Task: estimate the DFT-PBEsol result for CsC2O2 (C2/m).
Answer: V/N 18.6 Å^3/atom

Q: What does DFT-PBEsol give for fluorite-type SrF2 (initial structure: fluorite)?
A: The V/N is 16.0 Å^3/atom.
Experiment gives it a volume of 15.54 Å³/atom (diffraction).